DFT results

formula; space group; system; theory; remark; result; experiment
sphalerite-type CdSe; -; -; MACE-MPA-0 (machine-learned potential); -; "aggregate compressional wave velocity VP 3.250 km s⁻¹; polycrystalline transverse sound velocity 1.543 km s⁻¹; elastic Debye temperature θD 165.8 K"; CdSe (P63mc): longitudinal speed of sound = 3.63 km/s, transverse speed of sound = 1.54 km/s (300 K), Debye temperature = 182 K
TiWRuAg; P4mm; -; DFT (PBE); -; "calculated density 11.26 g/cc; average nearest-neighbor distance 2.692 Å; lattice parameter a 3.106 Å; c-axis length 6.737 Å; mean distance between the silver site and the 14 closest atoms 3.000 Å"; -
Fe2Co2Pt; R3m; -; DFT (r2SCAN); -; V/N 12.5 Å³/atom; -
Ti8C5; R-3m; (0001) in-plane biaxial strain of -2.25%; DFT (PBE); -; V/N 12.0 Å³/atom; -
Y4Co4CuP8; Amm2; -; DFT (PBE); -; "lattice parameter a 5.370 Å; lattice constant b 5.368 Å; c-axis length 18.73 Å"; -
NaMgSb; P4/nmm; (001) in-plane biaxial strain of -2.4%; SevenNet-l3i5 (machine-learned potential); -; "E_strain 5.163 meV atom⁻¹; half-trace of the in-plane stress tensor (compression negative) -1.287 GPa"; -
PbSrZr2O6; P4/mmm; -; DFT (PBE); doubtful: it includes the strain energy of another functional's geometry; E_form -3.01 eV atom⁻¹; -
AgAlO2; P63/mmc; +1.5% biaxial strain in the (0001) plane; GW (G₀W₀@PBEsol); -; calculated E_gap 2.79 eV; unstrained AgAlO2 (orthorhombic β, Pna21): band gap = 2.95 eV
Zn2SnGeO6; R3; [0001] axis strained uniaxially by +2%; rigid-ion Morse (force field); -; "E_strain 2.932 meV atom⁻¹; uniaxial stress (+ tensile, − compressive) 4.459 GPa"; -
Pb2Cd2SnTe5; R3m; (0001) in-plane biaxial strain of -0.75%; DFT (r2SCAN); -; "E_strain 0.874 meV atom⁻¹; half-trace of the in-plane stress tensor (compression negative) -0.541 GPa"; -
ErMn6Sn4Ge2; P6/mmm; -; DFT (PBE); -; V/N 16.5 Å³/atom; -
MgCdCu4O6; Cm; -; DFT (PBE); doubtful; magnetization M 0.15 μ_B/atom; -
CrVAs2Cl2; P-6m2; -1% uniaxial strain along [11-20]; DFT (LDA); doubtful; mean density of states in a window of roughly ±0.4 eV centred on EF 0.643 states/eV per atom; -
NbOCl3; P42/mnm; (001) in-plane biaxial strain of -1.2%; PBE0; -; calculated smallest valence-to-conduction band gap at the same k-point 4.487 eV; -
L12 InPt3; -; -; revPBE; -; "C44 82.70 GPa; Poisson's ratio (Voigt–Reuss–Hill average) 0.349; aggregate compressional wave velocity VP 3.960 km s⁻¹; polycrystalline transverse sound velocity 1.906 km s⁻¹; elastic Debye temperature θD 248.3 K"; Debye temperature = 272 K (Cu3Au type, calorimetric, extrapolated to 0 K)
rock-salt InSb; Fm-3m; -; DFT (r2SCAN); -; "mean density of states in a window of roughly ±0.2 eV centred on EF 0.610 states/eV per atom; average Fermi velocity 9.670 10⁵ m/s"; -
In3GaPAs3; R3m; -; GFN1-xTB (tight binding); -; V/N 26.2 Å³/atom; -
TaWFe4; P-3m1; -; DFT (PBE); -; E_form -0.12 eV atom⁻¹; -
B2 RuZr; -; -; DFT (r2SCAN); -; "mean density of states in a window of roughly ±0.2 eV centred on EF 0.266 states/eV per atom; average Fermi velocity 7.262 10⁵ m/s"; -
VRh2As12; C2/c; -; DFT (PBE); -; "lattice parameter a 18.03 Å; lattice constant b 6.164 Å; c-axis length 11.47 Å; lattice angle β of the conventional cell 116.5 deg"; -
Li4CuAsF3; P6/mmm; [0001] axis strained uniaxially by +1.5%; DFT (PBEsol); -; V/N 12.7 Å³/atom; -
FeCo3; Cmmm; (001) in-plane biaxial strain of +1.2%; DFT (LDA); -; magnetization M 1.40 μ_B/atom; -
CdTaO3; Pm-3m; -; DFT (PBE); -; "mean density of states in a window of roughly ±0.2 eV centred on EF 0.394 states/eV per atom; G_VRH 59.15 GPa; Young's modulus E in the Hill approximation 161.3 GPa; C11 370.0 GPa; C12 109.5 GPa; C44 32.64 GPa"; -
BaSrHf2O6; P4/mmm; P4/mmm chemical order, 33% hetero-pairs; DFT (PBE); -; V/N 14.6 Å³/atom; -